DFT results

Br2 I1 Rb1 Sn1 (#127); r2SCAN+rVV10; energy of formation: -1.20 eV per atom
KGaSbH (P3m1); DD-r2SCANH with spin-orbit coupling; excess of the least direct gap over the band gap by DD-r2SCANH: 0.00 eV
NbN (Fm-3m); r²SCAN; share of sunlight that a flat surface absorbs: 10 %; transmittance of daylight through a film 200 nm thick: 0.0 %
F3 Li1 Ni1 (#44); r2SCAN+U; volume: 10.5 Å³ per atom
β-Bi2O3; r2SCAN+rVV10; lowest optical vibration at Γ: 29 cm⁻¹; highest vibration at Γ, with the longitudinal shift: 649 cm⁻¹; mean frequency of the polar vibrations: 86 cm⁻¹
Cs2 P3 (#69); r2SCAN+rVV10 with independent particles and r2SCAN+rVV10's gap, where absorption reaches 1 per μm; photon energy at which absorption reaches 1 per μm: 1.41 eV
Ce1 Ni2 Zn1 (#225); GGA-PBEsol; volume: 15.5 Å³ per atom [experimental value: Ce1 Ni2 Zn1 (P63/mmc): volume = 15.09 Å³/atom (293 K, diffraction)]
Yb1 Zn1 (#63); r²SCAN; net moment: 0.00 μB per atom